Simulation summary

Within r2SCAN+rVV10, triclinic Sr2ThC6 (P-1, No. 2) is found to have an E_f of -0.2 eV atom⁻¹. As measured, NbCd3 (Pm-3m) has a volume of 18.72 Å³/atom (diffraction). NbCd3 (Pm-3m) was studied in DFT (r2SCAN), where its cell volume per atom equals 19 Å³ per atom. monoclinic PdZrTe4 (P2/m, No. 10) was studied in r2SCAN+rVV10, where its calculated density equals 6.90 g/cm3, its energy relative to competing phases equals 121 meV per atom, its cohesive energy Ec equals 3.99 eV atom⁻¹ and its DOS(EF) equals 0.44 per eV per atom. cubic YAu2Sn (Fm-3m, No. 225) (without spin polarization) was studied in DFT (r2SCAN), where its cell volume per atom equals 21 Å³ per atom.